| crystal | space group | system | theory | theoretical energy gap [eV] | measured |
|---|---|---|---|---|---|
| TiRuRhZn | - | (110) surface slab, ≈9 Å thick, Rh → Ag substitution at the outermost Rh sites | HISS+SOC | 0.0 | - |
| Ti5AlPb2 | I4/mcm | (101) surface, 11.6 Å film | DFT-LDA | 0.0 | - |
| TiVMo2Pd2 | Imma | - | HSE06 hybrid DFT | 0.0 | - |
| IrBiTe | P213 | - | DFT (PBEsol) | 0.5 | - |
| ordered Cd0.5Zn0.5Se | Pmn21 | (100) slab, 8.2-Å-thick slab | HSE06 hybrid DFT | 2.7 | bulk Cd0.5Zn0.5Se (alloy, F-43m): band gap 2.1 eV (experimental value quoted from Adachi's 2009 compilation) |
| MgZrN2 | I41/amd | (101) slab, 4.0-Å-thick slab | HISS | 3.3 | - |
| Ti2AgAl3 | Cmmm | (010) slab, 6.2-Å-thick slab | HSE06 hybrid DFT | 0.0 | - |
| GaSb | - | (100) surface slab, ≈14 Å thick, Sb → As substitution at the outermost Sb sites | rSCAN | 0.0 | - |
| Sc2HfNiCu2Al3 | Amm2 | (010) slab, 6.0-Å-thick slab | HSE06 hybrid DFT | 0.0 | - |
| PbBiPO5 | P-1 | - | HSE06 hybrid DFT | 4.7 | - |
| ordered LaIn0.5Ga0.5 | P4/mmm | (110) slab, 5.4-Å-thick slab | HSE06 hybrid DFT | 0.0 | - |
| BaSr2In3Sn3H3 | R3 | - | HSE06 hybrid DFT | 0.9 | - |
| ordered Mg0.5Hg0.5Se | Cm | (010) slab, 6.4-Å-thick slab | HSE03 | 2.2 | - |
| Mg2Zn2S3Te | Cm | (010) slab, 8.0-Å-thick slab | HSE06 hybrid DFT | 3.5 | - |
| CoMg4Zn4 | P-6 | - | r²SCAN-L | 0.0 | - |
| La3Ga2Ge4 | - | (001) surface slab, thickness t ≈ 8 Å (ordered-cell indices), Sn substitution at the outermost Ga sites | HISS+SOC | 0.0 | - |